| Compound | Space group | System | Method | Remark | Maximum site-projected spin moment [Bohr magnetons] | expt. |
|---|---|---|---|---|---|---|
| monoclinic HO2Tb | - | - | r2SCAN | - | 5.825 | ordered moment = 8.02 μB (for Tb, at 4.2 K, by neutron diffraction, on a powder) |
| tetragonal CrNdO4 | I4_1/amd, No. 141 | (110) facet, t_film = 5.1 Å | HSE12s | - | 2.851 | - |
| monoclinic CrF4Na2 | P2_1/c, No. 14 | (010) facet, t_film = 18.7 Å | HSEsol | - | 3.720 | - |
| tetragonal CrNi6Sn | P4/mmm, No. 123 | Mn dopant on a Cr site, 1 of 4 replaced | r2SCAN | - | 3.707 | - |
| LiCoSO4F | P-1 | - | PBEsol | - | 2.583 | - |
| MnHgTe2 | R-3m | (11-20) surface, 3.8 Å film | r2SCAN | - | 4.370 | - |
| wolframite-type FeNbO4 | - | - | r2SCAN | - | 4.127 | - |
| trigonal Cd11Hg4InS24Zn8 | P3m1, No. 156 | - | vdW-DF-cx | doubtful: the moment doesn't fit the electron count, so bands are partly filled on this k-mesh | 0.112 | - |
| cubic Co3Si | Pm-3m, No. 221 | (311) facet, t_film = 10.4 Å | r2SCAN | - | 1.831 | - |
| tetragonal HfO6TaV | P4_2nm, No. 102 | (100) facet, t_film = 9.5 Å | HSE06 | - | 1.606 | - |
| Cs2TlTiCl6 | Fm-3m | - | CAM-B3LYP | - | 0.854 | - |
| orthorhombic InMoO4 | Cmmm, No. 65 | (010) facet, t_film = 10.2 Å | HSE06 | doubtful: the run may have ended in a false, metastable or unconverged electronic or spin state | 0.982 | - |